Computed values

Calculations on FePt (R-3m) with SevenNet-l3i5 (machine-learned potential) yield a volume of 14 Å³/atom. When FePt (P4/mmm) is measured, the volume is 13.80 Å³/atom (diffraction).
Calculations on In2NAs (P3m1) with PET-OMAD-S (machine-learned potential) yield a volume of 21 Å³/atom.
Calculations on tetragonal IrV with revPBE yield a density of states within about 0.2 eV of the Fermi level of 1.133 states/eV per atom and a mean Fermi velocity of 4.257 10⁵ m/s.
Calculations on bcc In with MACE-MPA-0 (machine-learned potential) yield an elastic constant C11 of 32.32 GPa, an elastic constant C12 of 33.88 GPa and an elastic constant C44 of 6.02 GPa.
Calculations on ZrHfPb2O6 (P4/mmm) with LAK (remark: doubtful) yield a mean electron mass of 0.30 m_e.
With PBE+U, we obtain for FeMnGe2O6 (C2/c) a lattice constant a of 10.01 Å, a lattice constant b of 9.424 Å, a lattice constant c of 5.295 Å and a β of the conventional cell of 102.2 °.
With PBE0@PBE, we obtain for Zn5MgO6 (P31m) (-1% (10-10) biaxial strain) a computed band gap of 3.6 eV.
Calculations on Pt2Cr4B (Fd-3m) with DFT (PBE) yield an energy of formation of 0.0 eV/atom.